TM run on Rh2CuGe (space group Fm-3m, cubic) finished: calculated band gap = 0.00 eV
DFT-PBEsol run on ZrVW (space group P4/nmm) finished: bulk modulus = 157 GPa
DFT-PBEsol run on Al6WO12 (space group R-3, rhombohedral), 6 GPa finished: volume = 8.9 Å³/atom
DFT-r2SCAN run on Nb7Ge (space group Pm-3) finished: density of states within about 0.2 eV of the Fermi level = 0.785 states/eV per atom, shear modulus (Hill average) = 71.11 GPa, Young's modulus (Hill average) = 188.2 GPa, elastic constant C11 = 273.0 GPa, elastic constant C12 = 130.3 GPa, elastic constant C44 = 70.94 GPa
PET-OMAD-S+D3(BJ) (machine-learned potential) run on AgTaCl6 (space group R-3) finished: lowest optical phonon at the zone centre (negative if imaginary) = 55.16 cm⁻¹
DFT-r2SCAN run on Cu2AgZn (space group Pm, monoclinic) (remark: without LO-TO splitting) finished: highest zone-center phonon frequency = 222 cm-1
DFT-PBEsol run on TiCu2Al (space group Fm-3m, cubic), (001) plane strained biaxially by -0.8% (remark: without LO-TO splitting) finished: highest zone-center phonon frequency = 300 cm-1
SCAN run on SrGe2I6 (space group C2/m, monoclinic) (remark: doubtful: it includes the strain energy of another functional's geometry) finished: formation energy = -1.00 eV/atom
r2SCAN0 run on ZrAs2O6F2 (space group P-3m1, trigonal), 4 GPa finished: calculated band gap = 6.87 eV
DFT-HSE06 run on InAl2P3 (space group P3m1, trigonal), ε_biax = +1% in the (0001) plane, all other strains zero finished: calculated band gap = 2.06 eV
HSE06+D3 run on PS (space group C2/c, monoclinic), 1 GPa finished: volume = 22.4 Å³/atom; vs experimental value: PS (C2/c) at ambient pressure: volume = 23.57 Å³/atom (diffraction)
AM05 run on Mg2SnSiN4 (space group I-42m, tetragonal), 4 GPa finished: mean electronic relative permittivity = 5.192, long-wavelength refractive index (mean over directions) = 2.279, birefringence (extraordinary less ordinary index) = -0.178